Simulation summary

Mn1 Te3 Zn2 in Cm, +0.8% uniaxial deformation along [100]; DFT-PBE; calculated E_g: 1.21 eV
ordered Ga0.5Al0.5N in P3m1; DFT-PBE; calculated E_g: 2.44 eV
Mo2 S3 Se5 Ti2 in P3m1, constrained to the W2Mo2S3Se5 lattice; DFT-HSE06; calculated E_g: 0.00 eV
In1 N4 Y3 in Cmmm; GW (G₀W₀@PBEsol); calculated E_g: 1.46 eV
H2 Sr1 in P4_2/mnm; WC; calculated E_g: 2.18 eV
O6 Pb2 Sc1 Ta1 in P4/mmm, relaxed from P4/mmm; DFT-PBE; calculated E_g: 2.13 eV
Se in P3_121; r2SCAN+D4 (remark: doubtful: it relaxed to a cell whose proportions differ from the given one's by over 8%); calculated E_g: 1.15 eV; vs experiment: band gap = 1.8 eV (0 K)
O8 Sn3 V2, nanosheet, strained +2.4% along both in-plane axes; DFT-PBEsol; calculated E_g: 2.17 eV
TiSnO4 in Cmmm; SCAN; calculated E_g: 2.13 eV
NbW3S8 in P-6m2, -1% uniaxial strain along [0001]; DFT-r2SCAN; calculated E_g: 0.00 eV
Al2 In1 Sb3 in P3m1, +0.5% uniaxial deformation along [1-100]; PBE0; calculated E_g: 1.72 eV
Ge1 In2 O7 Si1 in Cm; HSE06@PBE; calculated E_g: 4.27 eV
Al1 Ti1 in P4/nmm; SCAN; calculated E_g: 0.00 eV; vs experiment: Al1 Ti1 (P4/mmm): band gap = 0 eV (metallic, no gap)
corundum-type In2S3, (11-20) in-plane biaxial strain of +1.5%; DFT-PBE; calculated E_g: 0.39 eV; vs experiment: unstrained In2S3 (β, I41/amd): band gap = 2.1 eV (indirect)
O4 Si1 Zr1 in Cmmm, at a pressure of 3 GPa; GW (G₀W₀@PBE); calculated E_g: 3.29 eV; vs experiment: O4 Si1 Zr1 (body-centred tetragonal, I41/amd) at ambient pressure: band gap = 6.5 eV (approximate)
Ba1 Ca1 O6 Ta1 Y1 in F-43m; GW (G₀W₀@PBE); calculated E_g: 4.92 eV
Pt1 S4 Zr1, nanosheet, uniaxially strained in-plane by +2%, normal to a shortest lattice vector; HSE06@PBE; calculated E_g: 1.58 eV
I1 In4 O4 P1 in C2/m, +1% uniaxial deformation along [100]; DFT-r2SCAN; calculated E_g: 0.00 eV
ordered W0.5Mo0.5Te2 in P-6m2, (0001) in-plane biaxial strain of -1%; GLLB-SC; calculated E_g: 1.03 eV
β-Cu2HgI4 in I-42m; DFT (LDA); calculated E_g: 0.59 eV; vs experiment: Cu2HgI4 (I-42m): band gap = 1.96 eV (film, optical measurement)
Pb2LaTaO6 in C2/m; HSE06@PBE; calculated E_g: 2.89 eV
ordered Hf0.5Ti0.5C in Pmmn, (010) in-plane biaxial strain of +2.25%; DFT-PBE; calculated E_g: 0.00 eV
β-Si3N4 in P63/m, +0.75% shear strain between [11-20] and [1-100]; GFN1-xTB (tight binding); calculated E_g: 4.86 eV; vs experiment: unstrained Si3N4 (amorphous): band gap = 5.0 eV (approximate value)
Li2 Si1 in R-3m; DFT-PBEsol; calculated E_g: 0.00 eV
L12 NbZn3 in Pm-3m; SCAN; calculated E_g: 0.00 eV
ZrSnS2Se2 in Pm, +3.6% biaxial strain in the (100) plane, other dimensions held; DFT-HSE06; calculated E_g: 0.37 eV
Br2 Nb1 P2 W1 in P-6m2, (0001) in-plane biaxial strain of +1.6%; DFT (LDA); calculated E_g: 0.00 eV
ordered Ta0.5Nb0.5N in Pmmn, at a pressure of 10 GPa; WC; calculated E_g: 0.00 eV
Cs2HfCl6 in Fm-3m; DFT-PBE; calculated E_g: 4.21 eV; vs experiment: optical gap = 5.6 eV (powder, photoluminescence excitation maximum of the intrinsic 375 nm emission)
CuTaS3 in Pnma, +2.4% biaxial strain in the (001) plane; rSCAN; calculated E_g: 0.67 eV; vs experiment: unstrained CuTaS3 (Pnma): band gap = 1.24 eV (photoluminescence)
O2 Sn1 Zn1 in P4mm, at a pressure of 1 GPa; PBE+D3; calculated E_g: 0.82 eV
rutile GeO2 in P42/mnm; HSE06+D3(BJ); calculated E_g: 3.53 eV; vs experiment: band gap = 4.68 eV (rutile)